First-principles data

Ca2PtGe2 (C2/m), Sn substituting for Ge (4-fold site), 1 in 12
functional: r²SCAN
average DOS within approximately ±0.4 eV of the Fermi level: 0.391 states/eV per atom

SnSe (P2$_1$/m, no. 11), 2D sheet, 4-layer-thick film
functional: GGA-PBEsol
remark: doubtful: the cells may differ in a second way, such as a distortion that only some of them made, so their differences needn't come from the stated change
electron affinity: 3.74 eV
lab value: SnSe (orthorhombic (GeS-type, Pnma)): electron affinity = 4.03 eV ((100) face, photoemission plus optical absorption)

Cr3Si-type Nb$_3$Si, Bi$_{\mathrm{Si}}$, x_Bi = 25%
functional: WC
average DOS within approximately ±0.4 eV of the Fermi level: 1.024 states/eV per atom

Sc$_4$RhPd$_3$(1 1 0) surface (P4/mmm, no. 123), d$_{slab}$ = 4.5 Å
functional: GGA-PBEsol
E$_{vac}$ − E$_F$: 3.52 eV

Mg6STe3Se2 (C2/m)
functional: AM05
remark: doubtful
CBM effective mass: 0.26 m_e

W$_4$CoCuAl$_{10}$ (Pmmm, no. 47), Ge$_{\mathrm{Al}}$ (next to 6 Al, 1 Co, 1 Cu and 4 W), x_Ge = 10%
functional: GGA-PBEsol
average DOS within approximately ±0.4 eV of the Fermi level: 0.423 states/eV per atom
spin polarization ratio near the Fermi energy: -35.70 %
M$_{tot}$ per cell: 1.26 μB
maximum site-projected spin moment: 1.134 μB

VRuRhZn (F-43m, no. 216)
functional: MACE-MPA-0 (machine-learned potential)
Hill shear modulus: 71.65 GPa
VRH Young's modulus: 193.9 GPa
C11: 274.4 GPa
C12: 193.2 GPa
C44: 104.8 GPa
ν$_H$: 0.353

MnO (R-3m, no. 166), Fe$_{\mathrm{Mn}}$, -3.6% (0001) epitaxial strain, dopant fraction 1/14
functional: DFT-LDA
remark: doubtful: it includes the strain energy of another functional's geometry
substitution energy: 0.97 eV

hexagonal Ti$_3$Sn(10-10) surface, d$_{slab}$ = 10.1 Å
functional: HSEsol
average DOS within approximately ±0.2 eV of the Fermi level: 0.954 states/eV per atom

BaMg$_2$PtAu (Fmm2, no. 42)
functional: r²SCAN
volume per atom: 23.9 Å3/atom

InSbSTe$_2$ (Pm, no. 6), 2D sheet, 2-layer-thick film
functional: rVV10
remark: doubtful
electron affinity: 5.42 eV

YWO$_4$(0 1 0) surface (Cmmm, no. 65), d$_{slab}$ = 10.3 Å
functional: r²SCAN
avg. NN distance r$_{NN}$: 1.994 Å
slab thickness between the outermost nuclei: 9.341 Å
shortest interatomic distance: 1.889 Å

Mn$_2$Ta$_2$O$_7$ (C2/m, no. 12), vanadium-for-Ta substitution, 1/6 substitution
functional: PBEsol+DMFT
remark: not the ground state
maximum long-time d-shell magnetic moment in the paramagnetic phase: 4.838 μB
maximum instantaneous local moment of a d shell: 4.854 μB

Sn$_2$Pb$_3$HgSe$_6$ (C2/m, no. 12)
functional: PET-MAD-S 1.6 (machine-learned potential)
highest phonon frequency at q = 0 for the cell used in the calculation: 146.3 1/cm

MgCd$_3$S$_3$Se (P1, no. 1), Bi$_{\mathrm{Cd}}$ (next to 3 S and 1 Se), 1/12 substitution
functional: HSE
substitution energy: 2.53 eV

Ti$_6$Rh$_7$Al$_{16}$ (Fm-3m, no. 225)
functional: HSE
average DOS within approximately ±0.4 eV of the Fermi level: 0.400 states/eV per atom

VPt$_3$ (Pm-3m, no. 221), Hf$_{\mathrm{Pt}}$, 1/24 substitution
functional: r²SCAN
unit-cell parameter a: 3.917 Å
avg. dopant–NN distance (12 neighbors): 2.793 Å
change in average atomic volume: 1.408 %

ZrSnS$_4$ (C2/m, no. 12), 2D sheet, 1L nanosheet
functional: HISS
calculated energy gap: 2.54 eV

Y$_2$Pd$_6$B(0001) surface (R-3m, no. 166), d$_{slab}$ = 4.6 Å
functional: GGA-PBEsol
E$_{vac}$ − E$_F$: 4.28 eV

Mg$_2$Si (P-62m, no. 189)
functional: HSE
average DOS within approximately ±0.4 eV of the Fermi level: 0.172 states/eV per atom

W$_3$B (Cmcm, no. 63), V$_{\mathrm{W}}^{×}$ (11-fold site), 24-atom host supercell
functional: r²SCAN
average DOS within approximately ±0.4 eV of the Fermi level: 0.498 states/eV per atom

Ir2CuAl4 (R-3m)
functional: r²SCAN
average DOS within approximately ±0.4 eV of the Fermi level: 0.257 states/eV per atom

Cu5Ge (C2/m), (100) surface, 15.3 Å film
functional: GGA-PBEsol
average DOS within approximately ±0.2 eV of the Fermi level: 0.285 states/eV per atom

MgSnN$_2$(1 0 0) surface (Pna2$_1$, no. 33), d$_{slab}$ = 14.8 Å
functional: r²SCAN
surface energy γ: 1.78 J m⁻²

TaPd6Te (P4/mmm), Pt substituting for Pd (next to 8 Pd and 4 Ta), 1 in 24
functional: SevenNet-l3i5 (machine-learned potential)
substitution energy: -0.27 eV

Y$_5$Ir$_2$In$_4$ (Pbam, no. 55), V$_{\mathrm{In}}^{×}$ (13-fold site), 44-atom host supercell
functional: r²SCAN
mean outward displacement of first-shell atoms from the defect site: -0.006 Å
maximum atomic displacement in the host lattice: 0.108 Å

USbTe (P4/nmm, no. 129), Sb$_{\mathrm{Te}}^{×}$, 24-atom host supercell
functional: GGA-PBEsol
average DOS within approximately ±0.4 eV of the Fermi level: 2.152 states/eV per atom
spin polarization ratio near the Fermi energy: 85.17 %
M$_{tot}$ per cell: 19.41 μB
maximum site-projected spin moment: 2.267 μB

CdBiS2Cl (C2/m), neutral Cl interstitial, 30-atom cell
functional: r²SCAN
maximum atomic displacement in the host lattice: 2.341 Å

Cr$_2$InCl$_6$ (P-31m, no. 162)
functional: PET-OMat-S (machine-learned potential)
C44: 6.15 GPa
ν$_H$: 0.331
longitudinal sound speed in the polycrystalline material: 3.228 km s⁻¹
isotropic aggregate V$_S$: 1.624 km s⁻¹
Θ$_D$ (elastic): 179.9 K

Ti2Nb3N5 (C2/m), (001) surface, 19.4 Å film
functional: r²SCAN-L
E$_{vac}$ − E$_F$: 3.18 eV

Co$_3$Cu$_2$(10-11) surface (R-3m, no. 166), d$_{slab}$ = 4.3 Å
functional: GGA-PBEsol
E$_{vac}$ − E$_F$: 4.62 eV

Ga2Al5Sb7 (R3m), neutral Al vacancy (site 4 of 5), 42-atom cell
functional: GGA-PBEsol
calculated energy gap between occupied and unoccupied states: 0.000 eV